DFT results

According to SCAN, shandite (Ni$_{3}$Pb$_{2}$S$_{2}$) has a V/N of 17.6 Å³/atom. In the lab, it shows a volume of 17.51 Å³/atom (diffraction).
At the LAK level, rhombohedral Li2VOsO6 (R3, no. 146) shows a DOS within ~0.2 eV of E$_{F}$ of 0.546 states/eV per atom.
At the DFT (PBEsol) level, rhombohedral RuAl$_{2}$B$_{6}$ (R-3m, #166) (R-3m-ordered, unlike-pair fraction 42%) (remark: doubtful: it includes the strain energy of another functional's geometry) shows an energy relative to the R-3m ordering with 67% unlike pairs of -7.171 meV per atom.
According to PBE+U, rhombohedral MgZnCr$_{2}$O$_{6}$ (R3, #146) has a maximum spin magnetic moment on a single atom of 2.140 Bohr magnetons.
At the DFT (PBEsol) level, tetragonal NbRhCo$_{2}$ (P4/mmm, #123) shows a V/N of 12.5 Å³/atom.
At the WC level, α-TiO (C2/m, #12) shows a ΔH$_{f}$ of -2.72 eV/atom. Measurements on it find a formation enthalpy of -542.6 kJ/mol (298 K, Kubaschewski thermochemical tables).
At the DFT (PBEsol) level, HgZnSe2 (P3m1) (remark: doubtful) shows a Hill-averaged shear modulus G$_{H}$ of 18.07 GPa, a VRH Young's modulus of 48.97 GPa, an elastic constant C$_{11}$ of 76.29 GPa, an elastic constant C$_{12}$ of 45.48 GPa, an elastic constant C$_{13}$ of 39.71 GPa and an elastic constant C$_{33}$ of 106.1 GPa.
According to DFT (PBE), hexagonal SnC (P6$_{3}$mc, #186) has a V/N of 16.4 Å³/atom.
At the MACE-MPA-0 (machine-learned potential) level, Mg5CdO6 (C2/m) shows a ΔH$_{f}$ of -2.50 eV/atom.
At the RPBE level, SbAlP2 (P-4m2) (remark: without LO-TO splitting) shows a highest optical phonon frequency at Γ of 373 cm⁻¹.
According to rev-vdW-DF2, NbWTe4 (P-6m2) (+1% biaxial strain in the (0001) plane) has a DOS within ~0.2 eV of E$_{F}$ of 0.563 states/eV per atom, an E$_{strain}$ of 1.880 meV per atom and a direction-averaged in-plane stress σ$_{ip}$ (positive for tension) of 1.309 GPa.
According to DFT (PBEsol), Sr3O2S (P-3m1) has a V/N of 19.8 Å³/atom.
According to DFT (PBEsol), Rh (Fm-3m) has a DOS within ~0.2 eV of E$_{F}$ of 1.350 states/eV per atom and a Fermi velocity averaged over the Fermi surface of 5.913 10⁵ m/s.
At the DFT (PBE) level, rhombohedral SnGe$_{7}$Si$_{2}$ (R3m, #160) (under biaxial strain of -2% in the (0001) plane) shows a perpendicular strain ε$_{⊥}$ along the (0001) normal of 0.951 %.
At the PBE+U level, SrFeGaO4 (Pnma) shows a V/N of 11.6 Å³/atom.
At the DFT (PBEsol) level, tetragonal Zn$_{3}$SSe$_{2}$ (I-4m2, #119) (ε_[001] = -2%, uniaxial) shows a V/N of 21.2 Å³/atom.
According to DFT (PBEsol), GeBiGaSe4 (I-4m2) has a V/N of 24.0 Å³/atom.
According to DFT (PBE), rhombohedral BaCdOS (R3m, #160) (remark: doubtful: the cell is unstable against strain in DFT) has an elastic constant C$_{11}$ of -273.3 GPa, an elastic constant C$_{12}$ of 386.4 GPa, an elastic constant C$_{13}$ of 24.14 GPa, an elastic constant C$_{33}$ of 64.00 GPa and an elastic constant C$_{44}$ of -98.80 GPa.
At the DFT (PBE) level, cuprite (Cu$_{2}$O) (under biaxial strain of +1.2% in the (111) plane) shows a V/N of 13.4 Å³/atom. Experiment gives unstrained Cu2O (Pn-3m) a volume of 12.97 Å³/atom (diffraction).
At the PBE0@PBE level, α-GaN (under biaxial strain of +2.4% in the (11-20) plane, other dimensions fixed) shows a theoretical direct band gap of 3.078 eV. In experiments on unstrained GaN (wurtzite, P63mc), the band gap is 3.39 eV (298 K).
According to DFT (PBEsol), tetragonal YScN$_{2}$ (P4/mmm, #123) (ε_[110] = -1%, uniaxial) has a theoretical band gap of 0.00 eV.
At the PBE+rVV10L level, 4H-Ge (P6$_{3}$/mmc, #194) (under biaxial strain of +2.25% in the (0001) plane) shows a direction-averaged in-plane stress σ$_{ip}$ (positive for tension) of 2.945 GPa.
At the DFT (PBE) level, TaWMoP3 (P-6m2) (P-6m2 order with 14% unlike pairs) shows a DOS within ~0.4 eV of E$_{F}$ of 0.407 states/eV per atom.
According to HSE06 hybrid DFT, GaB2N3 (C2/m) has a theoretical direct band gap of 3.910 eV.